Calculated properties

Q: What does PET-MAD-S 1.6 (machine-learned potential) give for MoTe₂F in #166 (remark: doubtful: the cell's symmetry or starting geometry may have kept it from a lower structure)?
A: The ΔHf is -0.45 eV per atom.

Q: What does r2SCAN give for VRuNiPt in #47?
A: The cell volume per atom is 13.0 Å³/atom.

Task: estimate the revTPSS result for NbPd in #129 (remark: doubtful: it includes the strain energy of another functional's geometry).
Answer: ΔHf -0.28 eV per atom

Task: estimate the r2SCAN+D4 result for Sr₂AlInBi₄ in #51 (superlattice period 2 + 2).
Answer: cell volume per atom 30.1 Å³/atom

Task: estimate the HSE06 result for Ti₄InPb in #38 (superlattice period 1 + 1) (remark: doubtful: it includes the strain energy of another functional's geometry).
Answer: ΔHf -0.12 eV per atom

Task: estimate the PBEsol result for NbVRe₂B₄ in #38.
Answer: average DOS within approximately ±0.4 eV of the Fermi level 0.427 states/eV per atom

Task: estimate the BLYP result for TiCd in #129 (remark: doubtful: it includes the strain energy of another functional's geometry).
Answer: ΔHf -0.03 eV per atom

Q: What does SCAN+rVV10 give for Ba2ZrNbO6 in Pmma (2 + 2 superlattice)?
A: The average DOS within approximately ±0.4 eV of the Fermi level is 0.159 states/eV per atom.

Q: What does r2SCAN give for CaFeRuNi₃ in #191 (superlattice period 2 + 2)?
A: The cell volume per atom is 14.6 Å³/atom.

Q: What does HSE06 give for ordered Zn₀.₅Cd₀.₅Se in #160 (superlattice period 1 + 1)?
A: The computed Eg is 1.69 eV.
When Zn0.5Cd0.5Se (alloy, F-43m) is measured, the band gap is 2.1 eV (experimental value quoted from Adachi's 2009 compilation).

Task: estimate the PBEsol result for MgIrRuCoC in Pmmm (3 + 3 superlattice).
Answer: average DOS within approximately ±0.4 eV of the Fermi level 0.817 states/eV per atom

Q: What does r2SCAN give for BaPbZn₂Sb₂F₂ in #11 (superlattice period 2 + 2)?
A: The cell volume per atom is 23.3 Å³/atom.

Task: estimate the vdW-DF-cx result for Z-phase NbCrN.
Answer: average DOS within approximately ±0.4 eV of the Fermi level 0.384 states/eV per atom

Task: estimate the LAK result for Li4AgAuSb2 in P-4m2 (1 + 1 superlattice).
Answer: computed Eg 0.00 eV

Q: What does EV93 give for MnCu4ZnInGa in P4mm (2 + 2 superlattice)?
A: The average DOS within approximately ±0.4 eV of the Fermi level is 0.346 states/eV per atom, the spin polarisation of the electronic states near the Fermi level is -21.83 % and the highest spin magnetic moment among all atomic sites is 3.536 μB.

Task: estimate the PBEsol result for CsPbP in #160.
Answer: directionally averaged hole effective mass (harmonic mean) 0.434 m0